Computed values

Calculations on monoclinic WO3 (space group P21/c) (at 4 GPa) with PBE yield a V/N of 13.2 Å³/atom. Measurements on WO3 (P21/c) at ambient pressure find a volume of 13.22 Å³/atom (diffraction).